DFT results

| Crystal | Space group | Case | experiment | Functional | Remark | Result |
|---|---|---|---|---|---|---|
| Co2RuSi (cobalt ruthenium silicide) | Fm-3m | - | - | WC | - | computed energy gap 0.0 eV |
| Fe4Co5Ni | P4/mmm | +1.5% uniaxial strain along [100] | - | r2SCAN | - | unit-cell edge length c 14.00 Å; crystallographic density Dx 8.473 g/cc; mean nearest-neighbour (NN) spacing 2.436 Å; shortest Co–X distance (X in the first shell) 2.418 Å; longest center-to-vertex distance in the Co coordination polyhedron 2.871 Å; mean ε_trans -0.500 % |
| BaPb2Sn3O9 (barium lead tin oxide) | P4/mmm | uniaxial strain ε = +3% along [110] | - | PBEsol | - | computed energy gap 1.0 eV |
| Zn2SSe | Cm | - | - | HSE06@PBE | - | computed energy gap 2.7 eV |
| half-Heusler ZrCoBi | - | uniaxial strain ε = -1% along [001] | - | PBEsol | without LO-TO splitting | highest Γ-point phonon frequency 227 1/cm |
| Co-Ti compound CoTi | R-3m | - | - | r2SCAN+rVV10 | - | density of states N(E) averaged over approximately EF ± 0.2 eV 0.947 states/eV per atom; Fermi-surface average of vF 3.925 10⁵ m/s |
| Fe-Co-Ni compound Fe2CoNi | Fm-3m | pressure: 3 GPa | - | rVV10 | - | density of states N(E) averaged over approximately EF ± 0.2 eV 1.497 states/eV per atom; Fermi-surface average of vF 1.921 10⁵ m/s; spin polarization ratio near the Fermi energy -80.33 %; max. atomic spin moment ms 2.627 μB |
| Sb2Se3 | Pnma | +0.75% biaxial strain in the (100) plane | - | PBE+D3(BJ) | - | longest center-to-vertex distance in the Sb coordination polyhedron 3.135 Å; εzz (z normal to the (100) plane) -0.676 % |
| C1 Hf2 Si1 | Pmc2_1 | - | - | PET-OMAD-S (machine-learned potential) | without LO-TO splitting | highest Γ-point phonon frequency 460 1/cm |
| SnS2 (tin sulfide) | - | two-dimensional crystal | - | PBEsol | - | ionization energy 6.3 eV |
| Ca3MgF8 (calcium magnesium fluoride) | Cmmm | (010) biaxial strain, ε = -1% | - | PBE | - | strain-induced change in total energy 2.023 meV atom⁻¹; ⟨σ∥⟩ (tension positive) -1.956 GPa |
| nitratine (NaNO3) | - | (0001) biaxial strain, ε = -0.75% | - | HSE06@PBE | - | computed energy gap 5.2 eV |
| AgO (silver oxide) | P4_2/mmc | (001) biaxial strain, ε = +0.8% | - | r2SCAN | - | lowest optical phonon frequency at Γ (imaginary shown as negative) 117.0 1/cm |
| CsCl-type RhMg | Pm-3m | - | volume = 14.88 Å³/atom (diffraction) | MACE-MPA-0 (machine-learned potential) | - | atomic volume 15 Å³/atom |
| L12 Pt3Ag | - | - | - | SCAN | doubtful: it includes the strain energy of another functional's geometry | ΔHf 0.0 eV per atom |
| ZnSnO3 (zinc tin oxide) | R32 | - | - | SCAN | - | mh* (harmonic average over directions) 1.764 m_0 |
| ZrSi4C3Ge2 | R3m | at 8 GPa | - | LAK | - | density of states N(E) averaged over approximately EF ± 0.2 eV 0.199 states/eV per atom |
| Zr-Hg compound ZrHg3 | Pm-3m | - | a = 4.365 Å (ordered Cu3Au type) | r2SCAN | - | crystallographic density Dx 13.34 g/cc; mean nearest-neighbour (NN) spacing 3.124 Å; unit cell dimension a 4.418 Å; average of the 12 shortest interatomic distances from the Zr site 3.124 Å |
| YScTa2O8 (yttrium scandium tantalum oxide) | P2 | +1.5% (001) biaxial strain, out-of-plane dimension fixed | - | PBEsol | doubtful | electron effective mass m* 2.62 m_0 |
| MgAl2SnO6 (magnesium aluminum tin oxide) | P-3m1 | (0001) biaxial strain, ε = -1% | - | MACE-MPA-0+D3(BJ) (machine-learned potential) | - | strain-induced change in total energy 2.495 meV atom⁻¹; ⟨σ∥⟩ (tension positive) -3.681 GPa |
| Ni2InBi | P4mm | - | - | PBE | - | atomic volume 19 Å³/atom |
| HfSnSe4 (hafnium tin selenide) | P-3m1 | - | - | PBE+D3(BJ) | - | atomic volume 25 Å³/atom |
| Ge2 Mo1 Si2 W1 | Cm | (001) biaxial strain, ε = +1% | - | PET-OMat-S (machine-learned potential) | - | strain-induced change in total energy 3.923 meV atom⁻¹; ⟨σ∥⟩ (tension positive) 4.257 GPa |
| rhombohedral Sb | - | uniaxial strain ε = +2.4% along [0001] | unstrained Sb (R-3m): volume = 30.21 Å³/atom (299 K, diffraction) | SCAN | - | atomic volume 30 Å³/atom |